First-principles data

| formula | space group | system | experimental value | theory | remark | result |
|---|---|---|---|---|---|---|
| titanium dioxide-II | - | - | TiO2 (rutile, P42/mnm): highest zone-centre phonon = 826 cm⁻¹ (Raman-active B2g mode) | MACE-MPA-0 (machine-learned potential) | without LO-TO splitting | highest-frequency Γ mode without LO–TO splitting 792 cm^-1 |
| Na6CoSi2O8 | P-1 | - | - | PBE+U | - | formation energy -2.34 eV per atom |
| Ca2BiTaO6 | P4/mmm | at the lattice parameters of Sr2BiTaO6 | - | PBE | - | average nearest-neighbor distance 2.245 Å; average distance from the Ca site to its 12 nearest neighbors 3.030 Å |
| 2H-silicon carbide | - | biaxially strained by -1.5% in the (0001) plane | - | PET-OMat-S (machine-learned potential) | - | E(ε) − E(0) 8.981 meV per atom; half-trace of the in-plane stress tensor (compression negative) -9.394 GPa |
| RhNi2Ag | P3m1 | - | - | PW91 | - | formation energy 0.19 eV per atom |
| hexagonal close-packed ruthenium | - | biaxially strained by -2.4% in the (11-20) plane | - | EAM (force field) | - | lowest ω_opt(Γ) (< 0 if imaginary) 110.5 cm^-1 |
| Na2CaSnO4 | C2/m | biaxially strained by -0.8% in the (010) plane | - | PBEsol | - | mean atomic volume 12.6 Å3/atom |
| Sr2ZrSnO6 | I4/m | biaxially strained by -2% in the (110) plane | - | PBEsol | - | mean atomic volume 13.1 Å3/atom |
| Pt2AuAg | P2/m | - | - | EAM (force field) | - | bulk modulus B 209 GPa |
| InGe | I-4m2 | - | - | PBE | - | computed energy gap 0.00 eV |
| TaVSe5 | Pm | - | - | revPBE | doubtful: it includes the strain energy of another functional's geometry | formation energy -0.45 eV per atom |
| PbZnO2 | P4/nmm | - | - | PBE | doubtful: it includes the strain energy of another functional's geometry | formation energy -1.11 eV per atom |
| rhombohedral perovskite lanthanum aluminate | - | - | volume = 11.05 Å³/atom (diffraction) | LDA | - | mean atomic volume 10.5 Å3/atom |
| 3R-molybdenum diselenide | - | - | MoSe2 (R3m): optical gap = 1.54 eV (nanostructure, 1 layer, photoluminescence) | LDA (VWN) | - | computed energy gap 0.83 eV |
| CaMgZnN2 | P2/c | - | - | MACE-MPA-0 (machine-learned potential) | - | formation energy -0.64 eV per atom |
| PbSi4C5 | R3m | - | - | PBE | - | formation energy 0.25 eV per atom |